DFT results

According to vdW-DF3-opt2, Tl6SBr4 (P4/mnc, No. 128) has a computed widest gap near the Fermi level of 1.617 eV and a computed gap between filled and empty levels of 1.617 eV.
According to PET-MAD-S 1.6 (machine-learned potential), a sulfur dopant on an arsenic site in In3AlP2As2 (Cmm2, No. 35) (substitution level 1/8) has a substitution energy of -0.6 eV.
At the optPBE-vdW level, the (110) face of Pb3Sn2S3Se2 (I4mm, No. 107) (11.8-Å-thick slab) (remark: doubtful: it includes the strain energy of another functional's geometry) shows a surface energy of 0.3 J/m².
At the DFT (r2SCAN) level, a gallium dopant on a tin site in InSnSb (P3m1, No. 156) (x_Ga = 11.1%) shows a density of states within about 0.4 eV of the Fermi level of 0.401 states/eV per atom.
According to rVV10, a neutral tellurium-site vacancy (site 1 of 3) in TaW3S5Te3 (Pm, No. 6) (24-atom supercell, referenced to the pure elements) has a formation energy of 2.2 eV.
According to DFT (r2SCAN), the (110) surface of TiCo2Ge (Fm-3m) (4.1 Å film) (remark: doubtful) has a magnetic moment of 0.2 μB per atom.
At the DFT (r2SCAN) level, the (001) face of La2CrO6 (C2/c, No. 15) (16.0-Å-thick slab) shows a computed band gap of 2.0 eV. In experiments on bulk La2CrO6 (C2/c), the band gap is 2.39 eV (powder, diffuse reflectance absorption edge).
According to HSE12, the (110) face of Ba2PoMnO6 (Fm-3m, No. 225) (11.6-Å-thick slab) (remark: not the ground state) has an ionization energy of 5.6 eV.
At the HSE12 level, the (001) face of GaP (P42/mnm, No. 136) (3.8-Å-thick slab) shows a computed smallest direct gap of 3.339 eV. Experiment gives bulk GaP (F-43m) a smallest direct gap of 2.88 eV (0 K, optical absorption).
At the PET-OMat-S (machine-learned potential) level, the (010) face of Sc3NiZn2 (Cmmm, No. 65) (13.7-Å-thick slab) shows a surface energy of 1.2 J/m².
At the SCAN+rVV10 level, the (100) face of Sc2Cu2In (P4/mbm, No. 127) (14.3-Å-thick slab) shows a density of states within about 0.2 eV of the Fermi level of 0.801 states/eV per atom.
According to DFT (PBEsol), La2PdAl6 (P-3m1, No. 164) has an elastic constant C33 of 113.7 GPa, an elastic constant C44 of 46.69 GPa, a Poisson's ratio (Hill average) of 0.293, a longitudinal speed of sound in a polycrystal of 5.109 km/s, a transverse speed of sound in a polycrystal of 2.762 km/s and an elastic Debye temperature of 337.0 K.